Simulation summary

1. ordered Mg0.5Zn0.5Se, slab cut parallel to the (11-20) plane, approximately 8 Å thick, {110} in cubic notation: PW91 calculated band gap 2.32 eV
2. (110)-oriented rutile MgF2 surface in P4_2/mnm, 6.5 Å thick film: GGA-PBE calculated smallest direct gap 6.150 eV; vs lab value: bulk MgF2 (P42/mnm): band gap 12.4 eV (reflectance)
3. (110)-oriented WAs2 surface in C2/m, 12.4 Å thick film: PET-MAD-S 1.6 (machine-learned potential) surface energy 1.19 J/m2
4. (010)-oriented orthorhombic BaI2 surface in Pnma, 5.4 Å thick film: GGA-PBE electron affinity 2.54 eV
5. hcp Ir in P63/mmc, (0001) surface, 6.7 Å film: vdW-DF-C09 (remark: doubtful: it includes the strain energy of another functional's geometry) surface energy 3.23 J/m2
6. LiFe6Si2Ge2 in R3m: DFT-LDA (remark: doubtful: it includes the strain energy of another functional's geometry) formation energy -0.32 eV/atom
7. ordered Cs0.5Rb0.5TlBr0.5Cl2.5 in Imm2: GGA-PBEsol mean distance from Rb to its 12 nearest neighbours 3.958 Å
8. (100)-oriented Au3Bi surface in Pmmn, 7.0 Å thick film: RPBE (remark: doubtful: it includes the strain energy of another functional's geometry) surface energy 0.51 J/m2
9. SrPbBa2Ti4O12 in I4/mmm: GGA-PBEsol density 6.478 g/cm³, mean distance to the nearest neighbour 2.123 Å, lattice constant a 5.571 Å, lattice constant c 15.74 Å, mean distance from Sr to its 12 nearest neighbours 2.759 Å, mean distance from Pb to its 12 nearest neighbours 2.771 Å
10. 4H diamond (C), (0001) surface plane, d_slab = 4.1 Å, hydrogen termination: PBEsol+D3(BJ) ionization energy 3.96 eV
11. (110)-oriented β-SrSi2 surface, 7.8 Å thick film: r²SCAN+D4 work function 3.33 eV
12. orthorhombic NiGe in Pnma, (001) surface, 8.6 Å film: BLYP density of states within about 0.2 eV of the Fermi level 0.503 states/eV per atom
13. CuAlTe2 in P3m1: SevenNet-0 (machine-learned potential) bulk modulus 48 GPa
14. (11-20)-oriented ordered Mg0.5Zn0.5S0.5Se0.5 surface in R3m, 4.0 Å thick film: HSE06@PBE electron affinity 3.00 eV
15. ordered HfGe0.5Si0.5O4 in I-4: PBE0@PBE calculated widest gap near the Fermi level 7.138 eV, calculated gap between filled and empty levels 7.138 eV
16. YSc4N5 in I4/mmm, Zr on the Y site, substituted fraction x = 1/5: r²SCAN lattice constant a 3.238 Å, lattice constant c 22.83 Å, mean distance from the doped site to its 6 nearest neighbours 2.238 Å, change in volume per atom -1.149 %